Experiment gives Mg2C3 (β, monoclinic, C2/m) a bulk modulus of 103 GPa. According to r²SCAN+rVV10, α-magnesium sesquicarbide has a bulk modulus B_0 of 98 GPa.

According to r2SCAN, TiTa₄B₁₀ (space group P6/mmm) has a bulk modulus B_0 of 305 GPa.

At the r2SCAN level, Li₃Mn₃Sb₂ (space group Cm) shows a bulk modulus B_0 of 47 GPa.

At the r2SCAN level, TcRuSi (space group Pnma) shows a bulk modulus B_0 of 274 GPa.

According to r²SCAN+U, Mg3Cr2Si3O12 (space group Ia-3d) has a bulk modulus B_0 of 164 GPa.

According to r2SCAN, CaLu₃AlSiO₉ (space group P2₁/c) has a bulk modulus B_0 of 141 GPa.

At the r2SCAN level, Be₆GeO₈ (space group I4̄2m) shows a bulk modulus B_0 of 188 GPa.

According to r2SCAN, CsCl-type TaMo has a bulk modulus B_0 of 241 GPa.

In the lab, PbHfO3 (orthorhombic perovskite, Pbam) shows a bulk modulus of 142 GPa. At the r2SCAN level, lead hafnate (space group R3c) shows a bulk modulus B_0 of 95 GPa.

According to r²SCAN+rVV10, Cu₂TiSe₃ (space group C222) has a bulk modulus B_0 of 29 GPa.

At the r²SCAN+U level, Mg₇VO₈ (space group Fm3̄m) shows a bulk modulus B_0 of 169 GPa.

At the r2SCAN level, Ba₄NiFeRe₂O₁₂ (space group R3̄m) shows a bulk modulus B_0 of 151 GPa.

When LaVO4 (P21/c) is measured, the bulk modulus is 106 GPa (equation of state). According to r²SCAN+U, m-lanthanum vanadate has a bulk modulus B_0 of 105 GPa.

According to r²SCAN+rVV10, SiNOF₅ (space group P1) has a bulk modulus B_0 of 18 GPa.

According to PBEsol, Mg₄Ti₂O₃N₃ (space group P3̄m1) has a bulk modulus B_0 of 196 GPa.

Experiment gives NiO (Fm-3m) a bulk modulus of 199 GPa (halite, static compression). At the r²SCAN+U level, rock-salt nickel oxide shows a bulk modulus B_0 of 213 GPa.

At the PBEsol level, Sc₃ZnB₅ (space group Cmcm) shows a bulk modulus B_0 of 162 GPa.

According to r2SCAN, SrCaPbZr3O9 (space group Pnma) has a bulk modulus B_0 of 161 GPa.

According to PBEsol, MgZr₃N₄ (space group Pm3̄m) has a bulk modulus B_0 of 247 GPa.

At the r2SCAN level, ZnSbAs (space group P41212) shows a bulk modulus B_0 of 52 GPa.

At the r²SCAN+rVV10 level, Tl₄BaTe₃ (space group I4/mcm) shows a bulk modulus B_0 of 28 GPa.

According to r2SCAN, Ra₃Ba₃IrAu (space group R3) has a bulk modulus B_0 of 10 GPa.

At the r2SCAN level, Sr₃Ti₃O₈ (space group Cmmm) shows a bulk modulus B_0 of 167 GPa.

At the PBEsol level, osmium digermanide (space group P4/mmm) shows a bulk modulus B_0 of 155 GPa.